At the LDA level, delta-TaN in #225 shows a volume of 10.3 Å³/atom. Measurements on TaN (P6/mmm) find a volume of 11.28 Å³/atom (diffraction).
At the GGA-PBEsol level, K3Ta2NbS9 in P4/mmm shows a volume of 22.3 Å³/atom.
According to SevenNet-0 (machine-learned potential), LiRu6P4 in #187 (remark: doubtful: it relaxed to a cell whose proportions differ from the given one's by over 8%) has a volume of 13.9 Å³/atom.
At the GGA-PBE level, C3Ge3Si4 in Imm2 shows a volume of 15.3 Å³/atom.